How well do first-principles methods describe NbCl5 (P21/c)?

### Volume
| source | value | notes |
|---|---|---|
| r2SCAN+D3(BJ)-ATM | 29.56 Å³/atom | calculated |
| r2SCAN+D3(BJ) | 29.13 Å³/atom | calculated |
| optB88-vdW | 27.13 Å³/atom | calculated |
| r2SCAN+rVV10 | 26.14 Å³/atom | calculated |
| PBE+D3(BJ) | 29.62 Å³/atom | calculated |
| experiment | 26.72 Å³/atom | diffraction |